First-principles data

Pd₄NaP₂ in Cmmm, No. 65 was studied in r2SCAN+rVV10, where its net magnetic moment equals 0.00 μB per atom.
Within r2SCAN+U, CrRbCs₂O₄ in P2₁, No. 4 is found to have a formation energy of -1.97 eV per atom.
Mn₃Ge₂Sb in Cmcm, No. 63 was studied in r2SCAN meta-GGA, where its largest atomic moment equals 3.48 μB, its magnetisation equals 1.06 T, its size of the spin polarisation at Fermi level equals 12 % and its lead of parallel spins over the best other order equals 113 meV per magnetic atom.
BiCrTeO6 in P312 was studied in r2SCAN meta-GGA, where its volume equals 12.8 Å³ per atom.
FeKO₃ in P6₃/mmc, No. 194 was studied in r2SCAN+U, where its formation energy equals -1.33 eV per atom.
CrPbSiO₅ in P1̄, No. 2 was studied in r2SCAN+U, where its density equals 6.47 g/cm³, its energy above competing phases equals 63 meV/atom and its states at Fermi level equals 0.14 per eV per atom.
Within r2SCAN+U, IrFeLaO₆ in P312, No. 149 is found to have a net magnetic moment of 0.00 μB per atom.
Within r2SCAN+U+rVV10, MoFeCl₄ in I4/m, No. 87 is found to have a largest atomic moment of 3.52 μB and a magnetisation of 0.00 T.
Within r2SCAN meta-GGA, pseudolyonsite (V₂Cu₃O₈) is found to have a formation energy of -1.71 eV per atom.
PdP3 in Im-3 (compare: mixture) was studied in DFT (PBEsol), where its volume in PBEsol equals 16.67 Å³ per atom and its formation energy in PBEsol equals -0.354 eV per atom.
Within r2SCAN meta-GGA, Al₄GdC₄ in P3̄m1, No. 164 is found to have a bulk modulus of 159 GPa.
VFeRb₂O₅ in P2₁2₁2₁, No. 19 was studied in r2SCAN meta-GGA, where its largest atomic moment equals 3.50 μB, its magnetisation equals 0.00 T and its lead of parallel spins over the best other order equals -307 meV per magnetic atom.
Within DFT (PBE), V3GaB4 in P-6m2 is found to have a formation energy of -0.68 eV per atom.
Within r2SCAN meta-GGA, MgIr5B4 in Immm is found to have a formation energy of -0.31 eV per atom.
Within PBEsol+DMFT at 600 K with a fixed double counting, paramagnetic, Fe₅B₂ in Cmmm, No. 65 (double counting: fixed, kelvin: 600) is found to have a paramagnet's gap by DMFT of 0.0 eV, a lasting local moment by DMFT of 2.0 μB and an instantaneous local moment by DMFT of 2.47 μB.
Within r2SCAN meta-GGA, AuPdRbCl₄ in P2₁/c, No. 14 is found to have a formation energy of -1.02 eV per atom.
Within r2SCAN meta-GGA, InScRbSe₃ in C2/m, No. 12 is found to have a volume of 34.5 Å³ per atom.
Ni₃V in P6₃/mmc, No. 194 was studied in r2SCAN meta-GGA, where its formation energy equals -0.18 eV per atom.
Within r2SCAN meta-GGA, Rh₄Ni₇H₄ in I4/mmm, No. 139 is found to have a volume of 9.2 Å³ per atom.
Within r2SCAN meta-GGA, Cr6Re5C7 in P-6m2 is found to have a volume of 9.9 Å³ per atom.
AuCsF₄ in P4/mbm, No. 127 was studied in HSE06 hybrid DFT, where its calculated least direct gap equals 4.82 eV.
Within r2SCAN meta-GGA, NaAg4 in P21/m is found to have a net magnetic moment of 0.00 μB per atom.
FeNi₂Ba₃O₈ in P2₁/m, No. 11 was studied in r2SCAN+U (remark: the magnetic order is undecided), where its largest atomic moment equals 3.24 μB, its magnetisation equals 0.12 T, its size of the spin polarisation at Fermi level equals 100 % and its lead of parallel spins over the best other order equals -41 meV per magnetic atom.
Within r2SCAN+U, double perovskite OsFeCa₂O₆ in P2₁/c, No. 14 is found to have a volume of 11.4 Å³ per atom.
KRbIF₂ in I4/mmm, No. 139 was studied in r2SCAN meta-GGA, where its volume equals 25.6 Å³ per atom.
Ni₃Li₂F₁₂ in P2, No. 3 (element: Li) was studied in r2SCAN meta-GGA, where its energy above rivals once emptied of Li equals 51 meV per atom.
Os2VGa in Fm-3m was studied in r2SCAN meta-GGA, where its shear modulus equals 144 GPa and its Young's modulus equals 371 GPa.
Fe₃MgY₂ in R3̄m, No. 166 was studied in r2SCAN meta-GGA, where its formation energy equals 0.14 eV per atom.
WHoN₃ in C2/c, No. 15 (nonmagnetic calculation) was studied in DFT (PBE), where its volume equals 15.5 Å³ per atom.
Within r2SCAN meta-GGA, FeCuS₂ in P1, No. 1 is found to have a volume of 18.1 Å³ per atom. Measurements on FeCuS2 (I-42d) find a volume of 18.22 Å³/atom (diffraction).
GaLiSiS₄ in I4̄, No. 82 was studied in HSEsol, where its net magnetic moment equals 0.00 μB per atom.
Bi₂Eu₂Te₂S₃ in P3̄m1, No. 164 was studied in r2SCAN+D3, where its calculated band gap equals 0.00 eV.